Simulation summary

With r2SCAN+U, we obtain for Ti₃Fe₇O₁₅ (P1̄) a volume per atom of 10.4 Å³ per atom. With r2SCANh, we obtain for rhombohedral double perovskite BiBa₂SbO₆ a volume per atom of 15.6 Å³ per atom. Experimentally, it has a volume of 15.66 Å³/atom (diffraction). Calculations on Nb₄Ba₅LiO₁₅ (R3̄m) with r²SCAN yield a volume per atom of 13.9 Å³ per atom. When it is measured, the volume is 13.86 Å³/atom (298 K, diffraction). With r²SCAN, we obtain for FeTa₄Ge (P4/mcc) a volume per atom of 16.3 Å³ per atom. Calculations on Nd2TiO5 (Pnma) with r2SCANh yield a volume per atom of 14.8 Å³ per atom. Experiment gives it a volume of 14.61 Å³/atom (diffraction). Calculations on NaP₄N₇ (C2/c) with HSE06 yield a volume per atom of 11.0 Å³ per atom. With r2SCAN+rVV10, we obtain for HgNaBr₃ (Pnma) a volume per atom of 30.4 Å³ per atom. With GGA-PBEsol, we obtain for AgPtLa (Cmcm) a volume per atom of 22.5 Å³ per atom. Calculations on ZnHgCa₁₄O₁₆ (P4/mmm) with HSE06 yield a volume per atom of 13.6 Å³ per atom. With r2SCAN+rVV10, we obtain for HgAg₂GeTeSe₃ (P1) a volume per atom of 26.6 Å³ per atom. With r2SCAN+rVV10, we obtain for Sr₂PCl (R3̄m) a volume per atom of 29.5 Å³ per atom. Calculations on Rh₆LaSiAs₃ (P6̄m2) with r²SCAN yield a volume per atom of 15.6 Å³ per atom. With r²SCAN, we obtain for stillwellite-type NdSiBO₅ (P3₁) a volume per atom of 11.2 Å³ per atom. With r2SCAN+rVV10, we obtain for MnCd₂Te₃ (P3m1) a volume per atom of 33.4 Å³ per atom. Calculations on RbO3 (P21) with r2SCAN+rVV10 yield a volume per atom of 16.9 Å³ per atom. With revTPSS, we obtain for Al₈Pd₄Sr (I4/mmm) a volume per atom of 16.4 Å³ per atom. Calculations on AlAu₂Pd₂ (I4/mmm) with r²SCAN yield a volume per atom of 15.6 Å³ per atom. With r2SCANh, we obtain for Sr₆CdSnB₆O₁₈ (R3̄) a volume per atom of 12.4 Å³ per atom. Calculations on Zr₅Sc₃N₈ (R3̄m) with r²SCAN yield a volume per atom of 11.8 Å³ per atom. Calculations on Ti₅O₂ (C2/m) with r²SCAN yield a volume per atom of 12.9 Å³ per atom. With r2SCAN+rVV10, we obtain for Bi₂ZnRa (I4/mmm) a volume per atom of 33.4 Å³ per atom. With r²SCAN, we obtain for AlFePu (C2/m) a volume per atom of 18.4 Å³ per atom. Calculations on ScB₄ (P4/mbm) with r²SCAN yield a volume per atom of 9.4 Å³ per atom. Calculations on Hf₄ScN₄ (I4/m) with r²SCAN yield a volume per atom of 12.9 Å³ per atom. Calculations on CuSm₃O (Cmcm) with r²SCAN yield a volume per atom of 21.6 Å³ per atom. Calculations on Ga₂Mn (P1̄) with r2SCAN+rVV10 yield a volume per atom of 14.8 Å³ per atom. Calculations on Cu₂Y₃ (P4/mbm) with r2SCAN+rVV10 yield a volume per atom of 23.3 Å³ per atom. With r²SCAN, we obtain for ZnGa10O16 (R3m) a volume per atom of 10.4 Å³ per atom. With HSE06, we obtain for Al₄GeO₈ (C2/m) a volume per atom of 9.9 Å³ per atom. With r²SCAN, we obtain for MgTeO₄ (Pbcn) a volume per atom of 11.3 Å³ per atom. Calculations on Ca4Ti3O10 (Pbca) with HSE06 yield a volume per atom of 11.6 Å³ per atom. Calculations on Mo9Se11 (Cmcm) with r²SCAN yield a volume per atom of 22.3 Å³ per atom. As measured, Mo9Se11 (P63/m) has a volume of 23.29 Å³/atom (293 K, diffraction).